Calculated properties

crystal	symmetry	method	result	measured
carlinite (thallium(I) sulfide)	-	r2SCAN meta-GGA	unit-cell parameter a 12.345 Å; lattice constant c 18.774 Å	a = 12.12, c = 18.175 Å (X-ray diffraction)
CsCl-type cesium bromide	-	r2SCANh	unit-cell parameter a 4.319 Å	a = 4.3 Å (CsCl type)
lithium nitrate (LiNO3)	R-3c	r2SCANh	unit-cell parameter a 4.660 Å; lattice constant c 14.952 Å	a = 4.692, c = 15.206 Å (calcite type (NaNO3 structure), hexagonal cell, 293 K)
cesium carbonate (Cs2CO3)	P21/c	revPBE+D3	unit-cell parameter a 6.263 Å; b lattice parameter 10.562 Å; lattice constant c 8.163 Å; unit cell parameter beta 95.94 °	-
barium (Ba)	Im-3m	rev-vdW-DF2	unit-cell parameter a 4.911 Å	a = 5.02 Å (bcc, 298 K)
rock salt barium sulfide	-	revPBE+D3	unit-cell parameter a 6.360 Å	a = 6.39 Å (rock salt)
M'-YTaO4	P2/c	HSE06+D3	unit-cell parameter a 5.081 Å; b lattice parameter 5.392 Å; lattice constant c 5.262 Å; unit cell parameter beta 96.54 °	a = 5.295, b = 5.46, c = 5.108 Å (M' monoclinic, 300 K, P2/a setting, powder XRD, on the paper's own axes)
skutterudite cobalt triarsenide	-	DFT (PBE)	unit-cell parameter a 8.270 Å	a = 8.204 Å
Rb3Ti3O(PO4)3(P2O7)	Pca21	rev-vdW-DF2	unit-cell parameter a 18.359 Å; b lattice parameter 6.339 Å; lattice constant c 14.859 Å	a = 18.297, b = 6.304, c = 14.794 Å (orthorhombic, single crystal, 296.15 K, single-crystal XRD, on the paper's own axes)
Cs2MgGe3Se8	P212121	vdW-DF-cx	unit-cell parameter a 7.646 Å; b lattice parameter 12.486 Å; lattice constant c 17.828 Å	a = 7.663, b = 12.724, c = 17.772 Å (293 K, diffraction, on the paper's own axes)
orthorhombic silicon disulfide	-	DFT (PBE)	unit-cell parameter a 6.366 Å; b lattice parameter 11.144 Å; lattice constant c 5.592 Å	a = 5.564 Å (structure determination, on the paper's own axes)
manganese tetraboride (MnB4)	P21/c	DFT-LDA	unit-cell parameter a 5.344 Å; b lattice parameter 5.292 Å; lattice constant c 5.380 Å; unit cell parameter beta 114.64 °	a = 5.896, b = 5.367, c = 5.503 Å (monoclinic, P2_1/c setting, powder XRD, on the paper's own axes)
DyCuGe	P63mc	PBE+D3	unit-cell parameter a 4.225 Å; lattice constant c 7.056 Å	a = 4.231, c = 7.179 Å (polycrystal, 300 K, powder XRD)
beta-lead dioxide	P42/mnm	BLYP	unit-cell parameter a 5.161 Å; lattice constant c 3.486 Å	a = 4.946, c = 3.379 Å (rutile)
orthorhombic potassium perchlorate	-	PBE0	unit-cell parameter a 8.933 Å; b lattice parameter 5.773 Å; lattice constant c 7.366 Å	a = 8.768, b = 5.624, c = 7.204 Å (120 K, diffraction, on the paper's own axes)
GdIn3	Pm-3m	r2SCAN+D3	unit-cell parameter a 4.598 Å	a = 4.61 Å (AuCu3 type, X-ray diffraction)
L12 CrPt3	Pm-3m	PBE+D3	unit-cell parameter a 3.873 Å	a = 3.874 Å (quoted Cr-Cr distance along the cube edge)
stibnite antimony sulfide	Pnma	DFT (PBE)	unit-cell parameter a 12.222 Å; b lattice parameter 3.872 Å; lattice constant c 11.252 Å	a = 11.311, b = 3.836, c = 11.227 Å (300 K, powder XRD, on the paper's own axes)
dinickel phosphide (Ni2P)	P-62m	DFT-LDA	unit-cell parameter a 5.752 Å; lattice constant c 3.289 Å	a = 5.873 Å (Fe2P type, XRD)
cubic Laves phase LuFe2	-	r2SCANh	unit-cell parameter a 7.321 Å	a = 7.217 Å (MgCu2 type)
gallium tribromide (GaBr3)	P21/c	r2SCAN+D4	unit-cell parameter a 8.876 Å; b lattice parameter 5.620 Å; lattice constant c 10.999 Å; unit cell parameter beta 107.81 °	-
orthorhombic strontium plumbate	Pnma	HSE06 hybrid DFT	unit-cell parameter a 5.978 Å; b lattice parameter 8.325 Å; lattice constant c 5.852 Å	a = 5.952 Å (14 K, powder XRD, on the paper's own axes)
Cd2SnO4	Pbam	DFT (PBE)	unit-cell parameter a 5.646 Å; b lattice parameter 10.109 Å; lattice constant c 3.241 Å	a = 5.546, b = 9.888, c = 3.193 Å (diffraction, on the paper's own axes)
GdIr2	Fd-3m	BEEF-vdW	unit-cell parameter a 7.642 Å	a = 7.55 Å (C15 Cu2Mg type)